Task: estimate the DFT-PBE result for GeSSe [C2] (C2 order) (remark: doubtful: it includes the strain energy of another functional's geometry).
Answer: energy per atom referenced to the I212121 atomic arrangement 1.166 meV per atom

Task: estimate the PET-OMat-S (machine-learned potential) result for VTiBa2O6 [P4/mmm, tetragonal].
Answer: mean atomic volume 13.0 Å3/atom

Task: estimate the DFT-HSE06 result for an isolated sheet of Bi3Sb3Se2STe6 (+4.5% uniaxial strain in its plane, at right angles to a shortest lattice vector).
Answer: computed E_g (direct) 1.335 eV

Q: What does DFT-PBE give for Bi2SnSr [I4/mmm, tetragonal] (remark: without LO-TO splitting)?
A: The highest optical phonon frequency at Γ is 119 cm⁻¹.

Task: estimate the PBE0@PBE result for SnCdO2 [P4mm, tetragonal].
Answer: computed bandgap 1.88 eV

Q: What does DFT-r2SCAN give for Hf2NbTi5Si8 [Pmm2]?
A: The mean atomic volume is 15.6 Å3/atom.

Q: What does DFT-r2SCAN give for Re7V3 [P3m1, trigonal]?
A: The formation energy from the elements is 0.11 eV atom⁻¹.

Q: What does PET-OMat-S (machine-learned potential) give for Mo3Ni2Si10 [I4/mmm]?
A: The minimum optical phonon frequency ω_min at the Γ point (imaginary modes negative) is 82.60 cm⁻¹.

Q: What does HSE06@PBE give for GaCaGeH [P3m1, trigonal] (+1% biaxial strain in the (0001) plane)?
A: The computed bandgap is 0.89 eV.

Q: What does DFT-PBE give for MoBiCrSb3 [Pm, monoclinic]?
A: The computed bandgap is 0.00 eV.

Q: What does DFT-PBE give for RuHfSr2O6 [P4/mmm, tetragonal] (+3% biaxial strain in the (110) plane)?
A: The unit cell dimension a is 5.770 Å, the unit-cell edge length c is 4.178 Å, the ρ_calc is 6.580 g/cc, the nearest-neighbor distance averaged over all atoms is 2.197 Å, the smallest first-neighbour distance of ruthenium is 1.960 Å and the longest center-to-vertex distance in the Ru coordination polyhedron is 2.089 Å.

Q: What does DFT-PBE give for GaSc2N3 [P-3m1, trigonal] (-2.25% biaxial strain in the (0001) plane, other dimensions held)?
A: The nearest-neighbor distance averaged over all atoms is 2.175 Å, the smallest first-neighbour distance of scandium is 2.199 Å and the longest center-to-vertex distance in the Sc coordination polyhedron is 2.216 Å.

Task: estimate the DFT-PBEsol result for Cs2Te3 [Cmc2_1, orthorhombic].
Answer: direction-averaged hole mass m_h (harmonic mean) 0.558 mₑ, arithmetic mean of the Voigt and Reuss shear moduli 8.79 GPa, aggregate Young's modulus Y (VRH) 22.05 GPa, polycrystalline Poisson's ratio ν (Hill average) 0.255 and aggregate compressional wave velocity V_P 2.297 km s⁻¹

Q: What does DFT-PBEsol give for La2ScRuO6 [P4/mmm]?
A: The unit cell dimension a is 3.966 Å, the unit-cell edge length c is 7.964 Å, the ρ_calc is 6.889 g/cc, the nearest-neighbor distance averaged over all atoms is 2.139 Å, the smallest first-neighbour distance of ruthenium is 1.964 Å and the longest center-to-vertex distance in the Ru coordination polyhedron is 1.983 Å.

Measurements on Co (Fm-3m) find a C12 of 160 GPa (298 K) and a C44 of 92 GPa (298 K). Measurements on Co (cubic close-packed (fcc), nanocrystalline, Fm-3m) find an ordered moment of 1.8 μB (film, 21.6 nm, for Co, 300 K, SQUID magnetometry).
Q: What does DFT-r2SCAN give for Co [Fm-3m, cubic]?
A: The elastic constant C12 is 176.9 GPa, the elastic constant C44 is 170.1 GPa and the largest local spin magnetic moment μ_spin is 1.944 μ_B.

Task: estimate the rev-vdW-DF2 result for ZrSi3C2Ge2 [Cmm2, orthorhombic].
Answer: DOS near E_F (about ±0.2 eV) 0.228 states/eV per atom

Q: What does DFT-PBE give for Pt2CoRuSi8 [P2/m, monoclinic]?
A: The DOS near E_F (about ±0.4 eV) is 0.270 states/eV per atom.

Measurements on unstrained ZnAg (Pm-3m) find a volume of 15.72 Å³/atom (diffraction).
Task: estimate the MACE-MPA-0 (machine-learned potential) result for beta′-ZnAg [Pm-3m, cubic] (+1.5% uniaxial strain along [110]).
Answer: mean atomic volume 16.1 Å3/atom

Q: What does DFT-PBE give for ZnHgPb6Se8 [P2/m, monoclinic] (-1.2% biaxial strain in the (001) plane)?
A: The electron band mass is 0.17 mₑ.

Experiment gives TlPbI3 (Cmcm) an optical gap of 2.17 eV (at an unstated temperature, by optical absorption, on a single crystal).
Q: What does HSE06@PBE give for TlPbI3 [Cmcm]?
A: The computed E_g (direct) is 2.782 eV.

Task: estimate the PET-OMat-S (machine-learned potential) result for Co2Ge [Pnma, orthorhombic].
Answer: formation energy from the elements -0.15 eV atom⁻¹

Task: estimate the PET-OMat-S (machine-learned potential) result for SnNiBaTe4 [I-4, tetragonal].
Answer: formation energy from the elements -0.52 eV atom⁻¹

Q: What does PET-OMat-S+D3(BJ) (machine-learned potential) give for MoW2Si6 [C222, orthorhombic] (at 2.5 GPa)?
A: The minimum optical phonon frequency ω_min at the Γ point (imaginary modes negative) is 149.9 cm⁻¹.

Measurements on MnTe (P63/mmc) find an ordered moment of 5 μB (NiAs type, for Mn).
Task: estimate the revPBE result for alpha-MnTe [P6_3/mmc, hexagonal].
Answer: largest local spin magnetic moment μ_spin 4.076 μ_B